Computed values

| compound | space group | case | method | remark | result | measured |
|---|---|---|---|---|---|---|
| Sn2HfGeO8 | Immm, #71 | - | PBEsol | - | formation energy -2.2 eV per atom | - |
| Y4ZnAl3 | P4/mmm | - | r2SCAN | - | electronic DOS in a window of about ±0.2 eV centered on the Fermi energy 0.423 states/eV per atom | - |
| NbLaMg2N4 | Pmn2_1, #31 | Ba atom occupying a La lattice site, 1 out of 4 | PBEsol+U | - | total spin magnetic moment of the cell 0.932 μB; maximum site-projected spin moment 0.139 μB | - |
| Ca2LaTaO6 | Pc | Ag substituting for Ca (4-fold site), 1 in 8 | r2SCAN | - | total spin magnetic moment of the cell 1 μB; maximum site-projected spin moment 0.386 μB | - |
| MnTeMoO6 | P21212 | sheet, 1 layer | HSE06 | not the ground state | theoretical energy gap 3.0 eV | - |
| BiNbZr2 | P4/mmm, #123 | (110) surface, thickness t = 10.4 Å | r2SCAN+SOC | - | electronic DOS in a window of about ±0.2 eV centered on the Fermi energy 0.792 states/eV per atom | - |
| FeMnSr2O6 | P4/mmm, #123 | neutral Mn-on-Fe antisite, relative to the pure elements, supercell of 40 atoms | r2SCAN+rVV10 | - | defect formation energy -1.5 eV | - |
| ZnCdSe2 | C2, #5 | - | r2SCAN+D3(BJ)-ATM | - | theoretical largest gap near EF 1.325 eV; theoretical ε(lowest unoccupied) − ε(highest occupied) 1.325 eV | ZnCdSe2 (alloy, F-43m): band gap 2.1 eV (experimental value quoted from Adachi's 2009 compilation) |